DFT results

Task: estimate the DFT (PBEsol) result for MgZn2Se2Te in Imm2.
Answer: lowest ω_opt(Γ) (< 0 if imaginary) 51.35 cm⁻¹, average lattice thermal conductivity at 300 K 8.469 W/(m·K) and mean κ_lat of the monoisotopic crystal at T = 300 K 8.788 W/(m·K)

Q: What does HISS give for Pt6Co2FeHf3 in C2/m, no. 12 (remark: doubtful)?
A: The formation energy referenced to the P4/mmm phases of HfCoPt2 and HfFePt2 is 6.427 meV per atom.

Q: What does DFT (r2SCAN) give for PbS2 in Pbcn, no. 60?
A: The formation energy from the elements is -0.36 eV atom⁻¹.

Task: estimate the M08-SO result for LaHI2 in R3m, no. 160.
Answer: computed band-gap energy 6.24 eV

Q: What does hybrid DFT (HSE06) give for TiPd5Si4 in P4/mmm?
A: The density of electronic states g(E) within roughly 0.2 eV on either side of the Fermi level is 0.362 states/eV per atom, the spin polarization near the Fermi level is -2.20 % and the max. atomic spin moment m_s is 1.042 μB.

Q: What does DFT (r2SCAN) give for ScAg5F8 in C2/m, no. 12?
A: The formation energy from the elements is -2.01 eV atom⁻¹.

Q: What does DFT (PBEsol) give for WCrV in I4mm, no. 107?
A: The volume per atom is 13.2 Å³/atom.

Q: What does SCAN0 give for ordered In0.25Ga0.75N in P-4m2, no. 115 (+2.25% uniaxial strain along [100], other dimensions held)?
A: The computed band-gap energy is 2.73 eV.
Measurements on In0.25Ga0.75N (alloy, wurtzite, P63mc) find a band gap of 2.71 eV (film, spectroscopic ellipsometry).

Task: estimate the MACE-MPA-0 (machine-learned potential) result for NbAl in Cm.
Answer: volume per atom 16.9 Å³/atom

Task: estimate the r2SCAN+D4 result for AgSeO3 in P21/m, no. 11 (+1.5% biaxial strain in the (001) plane).
Answer: strain energy 2.400 meV per atom and mean in-plane stress σ_∥ (positive = tensile) 2.043 GPa

Task: estimate the DFT (PBEsol) result for TaMg5O6 in C2/m, no. 12 (remark: doubtful: a missing or small moment may come from starting with too little spin, or none).
Answer: bulk modulus B_0 141 GPa

Task: estimate the HSE06+D3 result for Al2TeS4 in C2/m, no. 12.
Answer: mean distance d_avg of the 4 nearest atoms from the Al site 2.278 angstrom